Calculated properties

[DFT (PBEsol)] Fe1 Ni1 [R-3m], under biaxial strain of +1% in the (0001) plane: magnetic moment = 1.56 μB/atom [lab value: unstrained Fe0.5Ni0.5 (alloy, Fm-3m): saturation moment per atom 1.65 μB (magnetisation)]
[r2SCAN meta-GGA] MnS2 (manganese disulfide) [Pa-3]: magnetic moment = 0.34 μB/atom
[LDA (VWN)] NiBr2 [R-3m]: magnetic moment = 0.66 μB/atom
[WC] Co2Cu2Al [Imm2], -1.5% uniaxial strain along [100]: magnetic moment = 0.49 μB/atom